Calculated properties

At the PBEsol level, K4HF3 [P4/mmm] shows an elastic modulus C13 of 11.69 GPa, an elastic modulus C33 of 58.50 GPa and an elastic modulus C44 of 12.62 GPa.
According to PET-OMat-S (machine-learned potential), InGa2AlSb4 [Pmm2] has a cell volume per atom of 32 Å^3/atom.
At the PBE level, an ultrathin sheet of Y2S3 (yttrium sesquisulfide) shows an ionization energy of 7.1 eV.
According to PBEsol, Fe2IrAl [P4/mmm] (at the lattice parameters of Fe2CoAl) has a calculated bandgap of 0.0 eV.
According to PET-MAD-S 1.6 (machine-learned potential), SnS [P63/mmc] (remark: doubtful: it includes the strain energy of another functional's geometry) has an energy relative to the Pnma phase of 157.4 meV atom⁻¹.
According to MACE-MPA-0 (machine-learned potential), Ag6ScAl5O12 [P-31m] has a polycrystalline shear modulus in the Voigt-Reuss-Hill approximation of 65.49 GPa, an aggregate Young's modulus Y (VRH) of 171.6 GPa, an elastic modulus C11 of 260.8 GPa, an elastic modulus C12 of 87.13 GPa, an elastic modulus C13 of 62.95 GPa and an elastic modulus C33 of 433.3 GPa.
At the PET-OMat-S (machine-learned potential) level, CdZn2S3 [P3m1] (uniaxial strain ∥ [1-100]: -2.4%) shows an E_strained − E_unstrained of 2.736 meV atom⁻¹ and an applied uniaxial stress (σ > 0 for tension) of -1.650 GPa.
At the MACE-MPA-0 (machine-learned potential) level, K2SbNbO6 [P4/mmm] shows a cell volume per atom of 13 Å^3/atom.
According to r2SCAN, TiV3O8 [P2/m] (under biaxial strain of -0.5% in the (001) plane) has a magnetization M of 0.2 μ_B/atom.
According to r2SCAN, Zn2Ge2AsP3 [C2] (at a pressure of 4.5 GPa) has a cell volume per atom of 20 Å^3/atom.
According to PBEsol, ordered NiGe0.5Si0.5 [Pmc2_1] (uniaxial strain ∥ [100]: +1.5%) has a longest center-to-vertex distance in the Ge coordination polyhedron of 2.421 angstrom and a strain averaged over the two transverse directions of -0.667 %.
At the SevenNet-0 (machine-learned potential) level, LuInTe2 [I4/mcm] (remark: without LO-TO splitting) shows a highest Γ-point phonon frequency of 150 cm-1.
According to PBE, KSnAsCl2 [P-6m2] has a cell volume per atom of 33 Å^3/atom.
According to PBEsol, Sr2RuSnO6 [P4/mmm] (remark: doubtful) has a magnetization M of 0.1 μ_B/atom.
At the PBEsol level, Sc2GaAlO6 [R3] (under biaxial strain of -1.5% in the (0001) plane) (remark: doubtful) shows an average electron effective mass of 2.27 m₀.
At the PBEsol level, Fe2Pt3Pd3 [P4mm] (under biaxial strain of +2.4% in the (001) plane) shows an electronic density of states near the Fermi level (within about 0.2 eV) of 1.063 states/eV per atom, a spin polarization near E_F of -41.10 %, a max. atomic spin moment m_s of 3.226 μ_B and a direction-averaged in-plane stress σ_ip (positive for tension) of 5.200 GPa.
At the revPBE level, In2NP [P3m1] shows a calculated bandgap of 0.0 eV.
According to PBE+D3(BJ), SnPt2Te6 [P-3m1] (ε = -2.4% along [0001], all other strain components zero) has an electronic density of states near the Fermi level (within about 0.2 eV) of 0.434 states/eV per atom, an E_strained − E_unstrained of 3.726 meV atom⁻¹ and an applied uniaxial stress (σ > 0 for tension) of -2.114 GPa.
At the PBEsol level, MnFeCoSn [F-43m] (on the lattice of MnFeCoGa) shows a magnetization M of 1.0 μ_B/atom. In experiments on unstrained MnFeCoSn (alloy, F-43m), the saturation moment per atom is 1.01 μB (SQUID magnetometry).
According to SevenNet-0+D3(BJ) (machine-learned potential), Mg2SnSiO6 [R3] (remark: without LO-TO splitting) has a highest Γ-point phonon frequency of 692 cm-1.
At the PBE level, Co2FeIn [P4/mmm] shows a crystallographic density D_x of 8.925 g/cm^3, a mean nearest-neighbor separation of 2.539 angstrom, a unit-cell parameter a of 2.970 angstrom, a unit cell dimension c of 6.085 angstrom and an avg. NN distance at the In site (8 neighbors) of 2.717 angstrom.
According to PBEsol, Sc2InAlN4 [P4/mmm] (uniaxial strain ∥ [001]: -0.5%) has a unit-cell parameter a of 3.148 angstrom, a unit cell dimension c of 8.851 angstrom, a crystallographic density D_x of 5.449 g/cm^3, a mean nearest-neighbor separation of 2.100 angstrom, a minimum distance from In to its nearest neighbors of 2.226 angstrom and a longest center-to-vertex distance in the In coordination polyhedron of 2.406 angstrom.
According to PET-OMat-S (machine-learned potential), Si5C3Ge2 [R3m] (remark: without LO-TO splitting) has a highest Γ-point phonon frequency of 807 cm-1.
At the PET-OMAD-S (machine-learned potential) level, HgGaSeTe [P4/mmm] shows an elastic modulus C44 of 19.28 GPa, a Hill-averaged Poisson ratio of 0.341, a polycrystalline longitudinal sound velocity of 3.425 km s⁻¹, a polycrystalline shear wave velocity of 1.683 km s⁻¹ and a Debye temperature from elastic constants of 195.3 K.